- Co2Mo (Immm), (001) plane strained biaxially by +3%: AM05+SOC magnetic moment per atom 0.5 μB per atom
- AlZn2PdGd (Imm2): DFT-r2SCAN magnetic moment per atom 1.5 μB per atom
- SnNi5 (Cmmm): DFT-r2SCAN magnetic moment per atom 0.3 μB per atom
- Ta2NiO6 (C2/m): TASK magnetic moment per atom 0.2 μB per atom
- Fe3Ge (Fm-3m), [111] axis strained by +2.4%, remaining dimensions unchanged: WC magnetic moment per atom 1.6 μB per atom; vs measured: unstrained Fe3Ge (Fm-3m): saturation moment per atom 1.323 μB (saturation magnetisation)
- TiAl3-type Pt3V, [110] axis strained by +1.5%, remaining dimensions unchanged: SOGGA11 magnetic moment per atom 0.0 μB per atom; vs measured: unstrained Pt3V (I4/mmm): saturation moment per atom 0.025 μB (4.2 K, high-field magnetization to 150 kOe)
- CuSr2Si (R3m), cell parameters taken from Sr2CuGa: HISS magnetic moment per atom 0.1 μB per atom
- InRh5CoMo (Pmmm): DFT-PBEsol magnetic moment per atom 0.1 μB per atom